Computed values

LiBi (space group P4/mmm)
functional: DFT-PBEsol
average volume per atom: 23.6 Å³ per atom

3R-WS2 (space group R3m)
functional: r²SCAN+rVV10
average volume per atom: 18.1 Å³ per atom
experiment: volume = 17.74 Å³/atom (diffraction)

CdInGaSe4 (space group I-4)
functional: DFT-r2SCAN
average volume per atom: 27.5 Å³ per atom

rock-salt CaS (space group Fm-3m)
functional: DFT-PBE
average volume per atom: 23.5 Å³ per atom
experiment: volume = 23.03 Å³/atom (diffraction)

GaP
functional: DFT-PBEsol
average volume per atom: 20.6 Å³ per atom
experiment: volume = 20.24 Å³/atom (diffraction)

HfZrSn2S8 (space group C222)
functional: PET-OMat-S (machine-learned potential)
average volume per atom: 26.3 Å³ per atom

Al2SbAs (space group P-4m2)
functional: MACE-MPA-0 (machine-learned potential)
average volume per atom: 26.4 Å³ per atom

In2SeS (space group P3m1)
functional: r²SCAN+D3(BJ)-ATM
average volume per atom: 28.1 Å³ per atom

anatase TiO2
functional: PW91
average volume per atom: 11.7 Å³ per atom
experiment: volume = 11.37 Å³/atom (298 K, diffraction)

RbBiO2 (space group C2/c)
functional: r²SCAN+D3(BJ)
average volume per atom: 20.7 Å³ per atom

HfZrC2 (space group P4/mmm)
functional: DFT-PBEsol
average volume per atom: 12.5 Å³ per atom

Nb2CN (space group R-3m)
functional: SevenNet-0 (machine-learned potential)
average volume per atom: 11.3 Å³ per atom

Ta8NbWC10 (space group P2/m)
functional: DFT-PBEsol
average volume per atom: 10.9 Å³ per atom

CdCuAl4O8 (space group F-43m)
functional: PBE+U
average volume per atom: 10.3 Å³ per atom

In2GaSb3 (space group Imm2)
functional: PET-OMAD-S (machine-learned potential)
average volume per atom: 32.5 Å³ per atom

wurtzite GaSb (space group P63mc)
functional: DFT-PBE
average volume per atom: 30.0 Å³ per atom

TaMoCN (space group P-6m2)
functional: DFT-r2SCAN
average volume per atom: 12.3 Å³ per atom

AlGaBN3 (space group Pm)
functional: DFT-PBEsol
average volume per atom: 9.1 Å³ per atom

Cs2SiCl5F (space group I4mm)
functional: DFT-PBEsol
average volume per atom: 28.2 Å³ per atom

alpha-B6O
functional: DFT-PBEsol
average volume per atom: 7.3 Å³ per atom
experiment: volume = 7.37 Å³/atom (diffraction)

L12 MnPt3 (space group Pm-3m)
functional: DFT-PBEsol
average volume per atom: 14.5 Å³ per atom
experiment: volume = 14.83 Å³/atom (diffraction)

2H-TaS2 (space group P63/mmc)
functional: PBE+D3(BJ)
average volume per atom: 18.9 Å³ per atom
experiment: volume = 19.18 Å³/atom (diffraction)

ScInN2 (space group Cm)
functional: DFT-r2SCAN
average volume per atom: 12.1 Å³ per atom

AlCu (space group P-6m2)
functional: PET-MAD-S 1.6 (machine-learned potential)
average volume per atom: 13.3 Å³ per atom
experiment: AlCu (C2/m): volume = 14.03 Å³/atom (diffraction)